Simulation summary

| formula | space group | system | method | remark | result | measured |
|---|---|---|---|---|---|---|
| Cd3ZnS4 | Pm | +1% biaxial strain in the (001) plane, other dimensions held | HSE06@PBE | - | calculated VBM–CBM gap 2.15 eV | - |
| delta-Ni5Ga3 | - | - | MACE-MPA-0 (machine-learned potential) | - | V/N 11.9 Å³/atom | volume 11.92 Å³/atom (diffraction) |
| monoclinic MnSnTa2O8 | C2/m, No. 12 | - | GGA-PBEsol | - | maximum spin magnetic moment on a single atom 4.321 μB | - |
| Al3AsSb2 | Imm2 | -2% biaxial strain in the (001) plane | GGA-PBE | doubtful | average high-frequency dielectric constant 11.36 | - |
| tetragonal La2RuAlO6 | P4/mmm, No. 123 | under 4 GPa pressure | GGA-PBEsol | doubtful | maximum spin magnetic moment on a single atom 0.401 μB | - |
| wurtzite AlAs | P63mc | +3% biaxial strain in the (0001) plane, other dimensions held | DFT-LDA | - | strain energy 21.61 meV/atom; half-trace of the in-plane stress tensor (compression negative) 4.900 GPa | - |
| hexagonal InGa2As3 | P63mc, No. 186 | - | HSE06+D3(BJ) | - | calculated VBM–CBM gap 0.39 eV | - |
| c-ZrO2 | - | - | TPSS | doubtful: it includes the strain energy of another functional's geometry | formation enthalpy -3.47 eV/atom | ZrO2 (phase not stated): formation enthalpy -258.2 kcal/mol (298 K) |
| CoAuSi4 | R-3m | +1.6% biaxial strain in the (10-10) plane | GGA-PBEsol | - | electronic DOS in a window of about ±0.2 eV centered on the Fermi energy 0.381 states/eV per atom | - |
| hexagonal Y2MnNiO6 | P-6m2, No. 187 | - | MACE-MPA-0 (machine-learned potential) | - | bulk modulus 140 GPa | - |
| YScAl2N4 | Pmm2 | -2.25% biaxial strain in the (100) plane, other dimensions held | PBE0 | - | calculated VBM–CBM gap 2.57 eV | - |
| Sn2Cu5Te7 | C2 | -3% uniaxial strain along [001], other dimensions held | GGA-PBEsol | - | calculated VBM–CBM gap 0.00 eV | - |
| monoclinic Sn3Ge5Se7Te | Pm, No. 6 | - | rev-vdW-DF2 | - | lattice constant a 8.899 Å; lattice parameter b 4.042 Å; unit-cell edge length c 11.38 Å; theoretical density 5.676 g/cm³; mean nearest-neighbour distance 2.649 Å; ∠(a, c) of the conventional cell 90.30 ° | - |
| Ca3Co2Si4O14 | Cm | - | PBE+U | - | magnetization M 0.00 Bohr magnetons per atom | - |
| B2 FeAl | - | under uniaxial strain of +1% in the [001] direction | RPBE | - | V/N 12.3 Å³/atom | unstrained FeAl (Pm-3m): volume 12.32 Å³/atom (diffraction) |
| monoclinic InGa3P4 | Cm, No. 8 | biaxial ε∥ = +2.4%, (100) plane | GFN1-xTB (tight binding) | - | V/N 23.9 Å³/atom | - |